{"compound": "MgZn3O4", "space_group": "P3m1", "system": "+0.5% biaxial strain in the (0001) plane", "method": "HSE06@PBE", "calculated energy gap [eV]": 2.99, "lab value": "Mg0.25Zn0.75O (alloy, wurtzite, P63mc): band gap = 3.8 eV (film, 300 K, optical absorption)"}